DFT results

Crystal & Space group & System & Theory & Remark & Result & observed \\
\hline
InGa$_{2}$PSb$_{2}$ & Cm & (010) facet, 4.2 Å slab & PBEsol & - & E$_{vac}$ − E$_{CBM}$ 3.82 eV & - \\
Y$_{2}$MnZrS$_{6}$ & R3 & neutral Zr antisite on the Y site (site 2 of 2), calculated in a cell of 30 atoms & r²SCAN & - & largest local spin magnetic moment μ$_{spin}$ 4.420 μ_B & - \\
SrRhGeSi2 & I4mm & Ga substituting for Si, 1 in 10 & HSE06 & - & electronic density of states near the Fermi level (within about 0.4 eV) 0.301 states/eV per atom & - \\
Sc$_{4}$RhZnGa$_{2}$ & R$\bar{3}$m & - & r²SCAN+SOC & - & electronic density of states near the Fermi level (within about 0.4 eV) 0.490 states/eV per atom & - \\
Pd$_{2}$Ni & I4/mmm & (100) facet, 4.1 Å slab & SevenNet-0 (machine-learned potential) & - & γ$_{surf}$ 1.60 J/m^2 & - \\
InGa$_{2}$PAs$_{2}$ & P3m1 & C atom occupying a P lattice site (site 2 of 2), sublattice concentration 1/8 & r²SCAN & doubtful: the moment doesn't fit the electron count, so bands are partly filled on this k-mesh & computed max. energy gap near E$_{F}$ 0.426 eV; computed electronic gap between occupied and empty levels 0.000 eV & - \\
Cu7Zn2 & P-62m & (10-10) surface, 18.0 Å film & MACE-MPA-0 (machine-learned potential) & - & γ$_{surf}$ 1.11 J/m^2 & - \\
RbNaTlBi & - & (11$\bar{2}$0)-cut slab, ca. 11 Å thick, in the ordered crystal's own setting, outermost Na sites occupied by In & TM & - & computed E$_{gap}$ 0.36 eV & - \\
BaTiO$_{3}$ & C222$_{1}$ & - & HSE06 & - & computed max. energy gap near E$_{F}$ 3.655 eV; computed electronic gap between occupied and empty levels 3.655 eV & BaTiO3 (P4mm): band gap 3.15 eV \\
kesterite-type Cu$_{2}$ZnSnS$_{4}$ & - & I atom occupying a S lattice site, 6.25% I-doped & r²SCAN & - & length of lattice vector a 5.464 Å; c-axis lattice parameter 10.97 Å; ⟨d⟩ from the doped site to its 4 NNs 2.829 Å; volume change per atom 3.232 % & - \\
rhombohedral GaF$_{3}$ & - & - & PBEsol & - & volume 11.8 A^3/atom & volume 11.77 Å³/atom (293 K, diffraction) \\
Fe$_{3}$Al & I4/mmm & - & r²SCAN & - & electronic density of states near the Fermi level (within about 0.2 eV) 0.802 states/eV per atom; spin polarisation of the electronic states near the Fermi level -49.76 %; largest local spin magnetic moment μ$_{spin}$ 2.519 μ_B & Fe3Al (phase not stated): ordered moment 2.18 μB (for Fe, 0 K, site D) \\